{"compound": "Co3Fe2Ni3", "space_group": "P-4m2", "method": "DFT-PBE", "lattice parameter a [Å]": 3.558, "unit-cell edge length c [Å]": 6.998, "D_calc [g cm⁻³]": 8.706, "average distance from each atom to its closest neighbor [Å]": 2.488}
{"compound": "Ho3Co11B4", "space_group": "P6/mmm", "method": "DFT-PBE", "lattice parameter a [Å]": 5.011, "unit-cell edge length c [Å]": 9.726, "measured": "a = 5.03 Å (Ce3Co11B4 type, 298 K)"}
{"compound": "CdIr4", "space_group": "R-3m", "system": "(0001) in-plane biaxial strain of -0.75%", "method": "DFT-r2SCAN", "lattice parameter a [Å]": 2.744, "unit-cell edge length c [Å]": 34.39, "D_calc [g cm⁻³]": 19.58, "average distance from each atom to its closest neighbor [Å]": 2.707, "shortest Cd–neighbor distance in the first coordination shell [Å]": 2.744, "longest center-to-vertex distance in the Cd coordination polyhedron [Å]": 2.910}
{"compound": "ordered Mg0.5Zn0.5O", "space_group": "C2/m", "system": "ε_[010] = +3%, uniaxial", "method": "DFT-r2SCAN", "lattice parameter a [Å]": 15.43, "unit cell dimension b [Å]": 3.088, "unit-cell edge length c [Å]": 5.138, "D_calc [g cm⁻³]": 5.229, "average distance from each atom to its closest neighbor [Å]": 2.088, "shortest Zn–neighbor distance in the first coordination shell [Å]": 2.092}
{"compound": "ordered GaAs0.5Sb0.5", "space_group": "Pmc21", "method": "DFT-PBE", "lattice parameter a [Å]": 4.223, "unit cell dimension b [Å]": 7.301, "unit-cell edge length c [Å]": 6.950, "D_calc [g cm⁻³]": 5.210, "average distance from each atom to its closest neighbor [Å]": 2.543, "shortest As–neighbor distance in the first coordination shell [Å]": 2.494}
{"compound": "CoPt2Rh", "space_group": "C2/m", "system": "ε_[001] = +1%, uniaxial", "method": "DFT-PBEsol", "lattice parameter a [Å]": 8.874, "unit cell dimension b [Å]": 2.686, "unit-cell edge length c [Å]": 4.708, "D_calc [g cm⁻³]": 16.61, "average distance from each atom to its closest neighbor [Å]": 2.657, "shortest Pt–neighbor distance in the first coordination shell [Å]": 2.652}
{"compound": "Bi2HgSi", "space_group": "P3m1", "system": "P = 3 GPa", "method": "DFT-PBEsol", "lattice parameter a [Å]": 4.432, "unit-cell edge length c [Å]": 7.467, "D_calc [g cm⁻³]": 8.454, "average distance from each atom to its closest neighbor [Å]": 2.684, "shortest Hg–neighbor distance in the first coordination shell [Å]": 2.766, "longest center-to-vertex distance in the Hg coordination polyhedron [Å]": 2.828}
{"compound": "C5GeSi5Sn", "space_group": "Pm", "system": "(001) in-plane biaxial strain of -1%", "method": "DFT-PBEsol", "lattice parameter a [Å]": 5.690, "unit cell dimension b [Å]": 3.110, "unit-cell edge length c [Å]": 8.302, "D_calc [g cm⁻³]": 4.431, "average distance from each atom to its closest neighbor [Å]": 1.950, "shortest Ge–neighbor distance in the first coordination shell [Å]": 2.212}
{"compound": "PbAs2O6", "space_group": "P-31m", "method": "DFT-PBEsol", "lattice parameter a [Å]": 4.909, "unit-cell edge length c [Å]": 5.485, "D_calc [g cm⁻³]": 6.572, "average distance from each atom to its closest neighbor [Å]": 1.926, "shortest O–neighbor distance in the first coordination shell [Å]": 1.849, "longest center-to-vertex distance in the O coordination polyhedron [Å]": 1.849, "measured": "a = 4.87, c = 5.49 Å (PbSb2O6 type), density = 6.42 g/cm³ (288 K)"}
{"compound": "AlLaLu2O6", "space_group": "Pmn21", "method": "DFT-r2SCAN", "lattice parameter a [Å]": 8.495, "unit cell dimension b [Å]": 5.591, "unit-cell edge length c [Å]": 5.568, "D_calc [g cm⁻³]": 7.682, "average distance from each atom to its closest neighbor [Å]": 1.986}
{"compound": "2H-silicon carbide", "system": "(0001) in-plane biaxial strain of +2%", "method": "DFT-PBE", "lattice parameter a [Å]": 3.152, "unit-cell edge length c [Å]": 5.054, "D_calc [g cm⁻³]": 3.061, "average distance from each atom to its closest neighbor [Å]": 1.911, "shortest Si–neighbor distance in the first coordination shell [Å]": 1.911, "longest center-to-vertex distance in the Si coordination polyhedron [Å]": 1.922, "measured": "unstrained SiC (2H wurtzite, P63mc): density = 3.2 g/cm³ (single crystal, X-ray density, X-ray diffraction); unstrained SiC (α, wurtzite, P63mc): a = 3.081, c = 5.039 Å"}
{"compound": "BrCdS2Sb", "space_group": "C2/m", "system": "ε_[100] = -1.5%, uniaxial", "method": "DFT-r2SCAN", "lattice parameter a [Å]": 12.87, "unit cell dimension b [Å]": 3.955, "unit-cell edge length c [Å]": 9.858, "D_calc [g cm⁻³]": 5.008, "average distance from each atom to its closest neighbor [Å]": 2.605, "shortest S–neighbor distance in the first coordination shell [Å]": 2.484, "measured": "BrCdS2Sb (C2/m): a = 12.938 Å (293.15 K, X-ray diffraction, on the paper's own axes)"}
{"compound": "InN3ScY", "space_group": "Imm2", "method": "DFT-PBEsol", "lattice parameter a [Å]": 3.310, "unit cell dimension b [Å]": 4.694, "unit-cell edge length c [Å]": 9.823, "D_calc [g cm⁻³]": 6.325, "average distance from each atom to its closest neighbor [Å]": 2.286}
{"compound": "MgSiO3 (magnesium metasilicate)", "space_group": "R3c", "system": "ε_[1-100] = -0.8%, uniaxial", "method": "DFT-PBEsol", "lattice parameter a [Å]": 4.820, "unit-cell edge length c [Å]": 12.44, "D_calc [g cm⁻³]": 3.976, "average distance from each atom to its closest neighbor [Å]": 1.807, "shortest Si–neighbor distance in the first coordination shell [Å]": 1.758, "longest center-to-vertex distance in the Si coordination polyhedron [Å]": 1.863, "measured": "unstrained MgSiO3 (enstatite, orthorhombic, Pbca): density = 3.2 g/cm³"}
{"compound": "NdFeO3 (neodymium orthoferrite)", "space_group": "Pm-3m", "system": "P = 15 GPa", "method": "DFT-PBEsol", "remark": "not the ground state", "lattice parameter a [Å]": 3.686, "D_calc [g cm⁻³]": 8.228, "average distance from each atom to its closest neighbor [Å]": 1.995, "shortest Nd–neighbor distance in the first coordination shell [Å]": 2.606, "longest center-to-vertex distance in the Nd coordination polyhedron [Å]": 2.606, "volume strain ε_V [%]": -6.364, "measured": "NdFeO3 (perovskite, Pnma) at ambient pressure: density = 7.007 g/cm³ (from unit-cell volume)"}
{"compound": "Cu2HgSnSe4", "space_group": "I-4", "system": "-1% biaxial strain in the (001) plane", "method": "DFT-PBE", "lattice parameter a [Å]": 5.822, "unit-cell edge length c [Å]": 12.01, "D_calc [g cm⁻³]": 6.220, "average distance from each atom to its closest neighbor [Å]": 2.491, "shortest Cu–neighbor distance in the first coordination shell [Å]": 2.428, "longest center-to-vertex distance in the Cu coordination polyhedron [Å]": 2.444, "measured": "unstrained Cu2HgSnSe4 (tetragonal, I-42m): density = 6.514 g/cm³ (calculated from lattice parameters, X-ray)"}
{"compound": "OSTa", "space_group": "Cmmm", "system": "P = 2 GPa", "method": "DFT-PBE", "lattice parameter a [Å]": 6.763, "unit cell dimension b [Å]": 8.556, "unit-cell edge length c [Å]": 3.200, "D_calc [g cm⁻³]": 8.214, "average distance from each atom to its closest neighbor [Å]": 2.185, "shortest Ta–neighbor distance in the first coordination shell [Å]": 2.052}
{"compound": "C5Nb4Ti4", "space_group": "Cm", "system": "(001) in-plane biaxial strain of +2.4%", "method": "DFT-PBEsol", "lattice parameter a [Å]": 10.82, "unit cell dimension b [Å]": 6.298, "unit-cell edge length c [Å]": 6.070, "D_calc [g cm⁻³]": 6.167, "average distance from each atom to its closest neighbor [Å]": 2.133, "shortest Ti–neighbor distance in the first coordination shell [Å]": 2.103}
{"compound": "GeSb2Te4", "system": "sheet", "method": "DFT (LDA)", "lattice parameter a [Å]": 4.146, "average distance from each atom to its closest neighbor [Å]": 2.922, "thickness excluding van der Waals radii [Å]": 10.83}
{"compound": "Li2Nb2O7Sr", "space_group": "Cmcm", "system": "(001) in-plane biaxial strain of +0.75%", "method": "DFT-PBE", "lattice parameter a [Å]": 18.37, "unit cell dimension b [Å]": 5.676, "unit-cell edge length c [Å]": 5.595, "D_calc [g cm⁻³]": 4.545, "average distance from each atom to its closest neighbor [Å]": 2.022, "shortest O–neighbor distance in the first coordination shell [Å]": 1.872, "measured": "Li2Nb2O7Sr (Cmcm): a = 18.007, b = 5.598, c = 5.592 Å (diffraction, on the paper's own axes)"}
{"compound": "ordered SnS0.25Se0.75", "space_group": "Pm", "system": "ε_[001] = +1%, uniaxial", "method": "rev-vdW-DF2", "lattice parameter a [Å]": 4.430, "unit cell dimension b [Å]": 4.153, "unit-cell edge length c [Å]": 11.70, "D_calc [g cm⁻³]": 5.738, "average distance from each atom to its closest neighbor [Å]": 2.743, "shortest Sn–neighbor distance in the first coordination shell [Å]": 2.640}
{"compound": "HFeS2", "space_group": "Cmcm", "method": "DFT-PBEsol", "remark": "doubtful", "lattice parameter a [Å]": 3.330, "unit cell dimension b [Å]": 14.64, "unit-cell edge length c [Å]": 4.354, "D_calc [g cm⁻³]": 3.785, "average distance from each atom to its closest neighbor [Å]": 1.915}
{"compound": "AgBiO2", "space_group": "R-3m", "system": "(0001) in-plane biaxial strain of +0.5%", "method": "DFT-PBE", "lattice parameter a [Å]": 3.716, "unit-cell edge length c [Å]": 19.13, "D_calc [g cm⁻³]": 7.595, "average distance from each atom to its closest neighbor [Å]": 2.158, "shortest Bi–neighbor distance in the first coordination shell [Å]": 2.419, "longest center-to-vertex distance in the Bi coordination polyhedron [Å]": 2.419}
{"compound": "MnAs (manganese arsenide)", "space_group": "Pnma", "method": "DFT-PBEsol", "lattice parameter a [Å]": 5.405, "unit cell dimension b [Å]": 3.365, "unit-cell edge length c [Å]": 5.962, "D_calc [g cm⁻³]": 7.954, "average distance from each atom to its closest neighbor [Å]": 2.331, "measured": "MnAs (P63/mmc): density = 6.3 g/cm³"}
{"compound": "Ag2PbS4Sn", "space_group": "C2/m", "system": "ε_[100] = +0.8%, uniaxial", "method": "DFT-PBEsol", "lattice parameter a [Å]": 12.58, "unit cell dimension b [Å]": 3.859, "unit-cell edge length c [Å]": 6.795, "D_calc [g cm⁻³]": 6.875, "average distance from each atom to its closest neighbor [Å]": 2.673, "shortest Ag–neighbor distance in the first coordination shell [Å]": 2.636}
{"compound": "HfPtSe2Te2", "space_group": "Pm", "method": "PBE+D3(BJ)", "lattice parameter a [Å]": 6.135, "unit cell dimension b [Å]": 3.834, "unit-cell edge length c [Å]": 6.226, "D_calc [g cm⁻³]": 8.922, "average distance from each atom to its closest neighbor [Å]": 2.623, "β (conventional cell) [°]": 91.32}
{"compound": "pyrite-type silica", "space_group": "Pa-3", "system": "P = 8 GPa", "method": "DFT-PBE", "lattice parameter a [Å]": 4.451, "D_calc [g cm⁻³]": 4.525, "average distance from each atom to its closest neighbor [Å]": 1.819, "Si-site bond length averaged over the 6 nearest neighbours [Å]": 1.819, "measured": "SiO2 (amorphous, fused quartz glass) at ambient pressure: density = 2.2 g/cm³ (293 K)"}
{"compound": "Mg2PdZn", "space_group": "P4/mmm", "system": "ε_[110] = -3%, uniaxial", "method": "DFT-PBEsol", "lattice parameter a [Å]": 3.142, "unit-cell edge length c [Å]": 6.566, "D_calc [g cm⁻³]": 5.647, "average distance from each atom to its closest neighbor [Å]": 2.720, "shortest Zn–neighbor distance in the first coordination shell [Å]": 2.801, "longest center-to-vertex distance in the Zn coordination polyhedron [Å]": 3.283}
{"compound": "ZrNb2MoN4", "space_group": "Cm", "method": "DFT-r2SCAN", "lattice parameter a [Å]": 12.60, "unit cell dimension b [Å]": 2.994, "unit-cell edge length c [Å]": 5.095, "D_calc [g cm⁻³]": 8.068, "average distance from each atom to its closest neighbor [Å]": 2.209, "β (conventional cell) [°]": 113.3}
{"compound": "As2B5P3", "space_group": "R3m", "method": "DFT-r2SCAN", "lattice parameter a [Å]": 3.277, "unit-cell edge length c [Å]": 40.15, "D_calc [g cm⁻³]": 3.958, "average distance from each atom to its closest neighbor [Å]": 1.977}
{"compound": "zinc-blende boron phosphide", "method": "DFT-PBEsol", "lattice parameter a [Å]": 4.521, "D_calc [g cm⁻³]": 3.004, "average distance from each atom to its closest neighbor [Å]": 1.957, "shortest P–neighbor distance in the first coordination shell [Å]": 1.957, "longest center-to-vertex distance in the P coordination polyhedron [Å]": 1.957, "measured": "a = 4.538 Å (zinc blende, single crystal, 100 K, single-crystal XRD), density = 2.97 g/cm³ (cubic, theoretical density)"}
{"compound": "As2Cu2Sr", "space_group": "P-3m1", "system": "(0001) in-plane biaxial strain of -2.4%", "method": "DFT-r2SCAN", "lattice parameter a [Å]": 3.957, "unit-cell edge length c [Å]": 7.420, "D_calc [g cm⁻³]": 6.017, "average distance from each atom to its closest neighbor [Å]": 2.540, "shortest Cu–neighbor distance in the first coordination shell [Å]": 2.399, "longest center-to-vertex distance in the Cu coordination polyhedron [Å]": 2.425}